Computed values

- RbOCN (P4mm, #99): DFT-r2SCAN cell volume per atom 19.1 Å3/atom
- FeOsCl8 (P2/c, #13): r2SCAN+U+rVV10 cell volume per atom 24.1 Å3/atom
- BeSnF4 (P4/n): r2SCAN+rVV10 cell volume per atom 12.7 Å3/atom
- epsilon-NbN (P63/mmc): DFT-PBE cell volume per atom 10.9 Å3/atom; vs measured: NbN (Fm-3m): volume = 10.57 Å³/atom (diffraction)
- Li2PtAu (Fm-3m, #225): r2SCAN+rVV10 cell volume per atom 13.1 Å3/atom
- half-Heusler LaPtBi (F-43m, #216): DFT-r2SCAN cell volume per atom 27.8 Å3/atom
- ScCo4Pd (F-43m): DFT-r2SCAN cell volume per atom 13.0 Å3/atom
- Re4OsPd3 (P-6m2, #187): DFT-r2SCAN cell volume per atom 14.6 Å3/atom
- PbCu2Cl6 (P21): r2SCAN+rVV10 cell volume per atom 24.4 Å3/atom
- La4AsTe3 (P6_3/mmc, #194): DFT-r2SCAN cell volume per atom 33.2 Å3/atom
- KFeO2 (P3221): r2SCAN+U cell volume per atom 15.9 Å3/atom; vs measured: KFeO2 (Pbca): volume = 15.55 Å³/atom (diffraction)
- LiMg4GaO6 (C2/m, #12): DFT-HSE06 cell volume per atom 9.1 Å3/atom
- MgCu (Pm-3m, #221): r2SCAN+rVV10 cell volume per atom 15.0 Å3/atom
- CaTiO3 (P4mm): DFT-r2SCAN cell volume per atom 11.7 Å3/atom; vs measured: CaTiO3 (Pnma): volume = 11.18 Å³/atom (298 K, diffraction)
- MnGaCrO5 (Cc, #9): r2SCAN+U cell volume per atom 9.8 Å3/atom
- Li5GeN3 (Pmmn, #59): r2SCAN+rVV10 cell volume per atom 9.0 Å3/atom
- MnAlSb2O6 (P-1, #2): r2SCAN+rVV10 cell volume per atom 14.2 Å3/atom
- SmN (Fm-3m, #225): r2SCAN+rVV10 cell volume per atom 16.0 Å3/atom; vs measured: volume = 16.08 Å³/atom (diffraction)
- Ti4Ni9Ga3 (Pm-3m, #221): DFT-PBE cell volume per atom 12.6 Å3/atom
- TlCuFe2O4 (C2/m, #12): DFT-r2SCAN cell volume per atom 16.1 Å3/atom
- Ta4Ni2N (Fd-3m, #227): DFT-r2SCAN cell volume per atom 13.7 Å3/atom
- Lu4Pt3Ge2 (P-62m): DFT-PBE cell volume per atom 20.2 Å3/atom
- NSe2Cl3 (P2_1/c, #14): r2SCAN+D4 cell volume per atom 25.4 Å3/atom
- TaAu2 (Immm, #71): DFT-r2SCAN cell volume per atom 17.1 Å3/atom
- KRuRhSb2 (P4/nmm): DFT-r2SCAN cell volume per atom 25.4 Å3/atom
- TiW2Ni2Ir5 (Amm2, #38): DFT-r2SCAN cell volume per atom 13.9 Å3/atom
- NaZnZr2F11 (C2/m, #12): DFT-PBE cell volume per atom 14.8 Å3/atom; vs measured: volume = 13.96 Å³/atom (293 K, diffraction)
- Nb2Mn3Si (P6_3/mmc, #194): DFT-r2SCAN cell volume per atom 13.7 Å3/atom
- LiAlV4O6 (C2/m, #12): r2SCAN+U cell volume per atom 9.4 Å3/atom
- ZnFe3O6 (R3, #146): DFT-r2SCAN cell volume per atom 9.9 Å3/atom
- MgVB4 (Immm), no spin: DFT-r2SCAN cell volume per atom 8.4 Å3/atom
- KZnBi (P6_3/mmc, #194): DFT-PBE cell volume per atom 35.1 Å3/atom